{"formula": "monoclinic strontium yttrium chromium oxide (Sr6Y2Cr4O15)", "sg": "C2", "xc": "r2SCAN", "largest spin moment on one atom [μB]": 2.780}
{"formula": "LiAg3O2", "sg": "Ibam", "xc": "PBE", "volume [Å³ per atom]": 14.5, "observed": "volume = 14.10 Å³/atom (diffraction)"}
{"formula": "tetragonal ditantalum silicide (Ta2Si)", "sg": "I4/mcm", "case": "(100)-plane biaxial strain: -1.5%", "xc": "PBE", "density of states within about 0.2 eV of the Fermi level [states/eV per atom]": 0.545}
{"formula": "Mg2CdZnS4", "sg": "P4mm", "xc": "RPBE+D3+U", "mean electron effective mass [electron masses]": 0.32}